First-principles data

crystal & space group & case & method & calculated minimum direct energy gap [eV] & experimental value \\
\hline
ordered Cd0.2Hg0.8S & #119 & - & HSE06 & 0.616 & - \\
Ba1 O6 Pb1 Sn2 & #44 & - & TASK & 3.047 & - \\
GaAl5As6 & Pmm2 & +2% uniaxial strain along [010], other dimensions held & r2SCAN+rVV10 & 1.613 & - \\
Hf1 O3 Sr1 & #74 & +0.5% uniaxial strain along [100] & HSE06@PBE & 5.959 & Hf1 O3 Sr1 (Pnma): band gap 6.1 eV (film, spectroscopic ellipsometry) \\
ordered Sc0.75In0.25N & #65 & - & GW (G0W0@PBE) & 1.715 & - \\
half-Heusler YNiBi & #216 & - & GW (G0W0@PBE) & 1.071 & - \\
InGa3Se4 & P3m1 & -2% biaxial strain in the (0001) plane & HSE06+D3(BJ) & 1.856 & - \\
rhombohedral KNbO3 & - & at 4 GPa & PW91 & 2.832 & - \\